First-principles data

1. Cs2Ba2HfNb2O10 [I4/mmm]: r²SCAN atomic volume 16.0 Å3/atom
2. BiRhO3 [#62]: HSE calculated electronic band gap 1.71 eV; vs measured: band gap 1.3 eV (powder, diffuse reflectance)
3. ScHBr2 [P63/mmc]: an optimally tuned hybrid (PBE-based) optimally tuned short-range exact-exchange fraction 41.1 %, mean-square spread of the Wannier orbital chosen for optimal tuning 1.91 Å²
4. CsGa(SeO4)2 [#147], (0001) face, against: Si: r2SCAN+rVV10 E_vac − E_VBM (semilocal DFT) 5.96 eV, semi-local DFT electron affinity (EA) 1.93 eV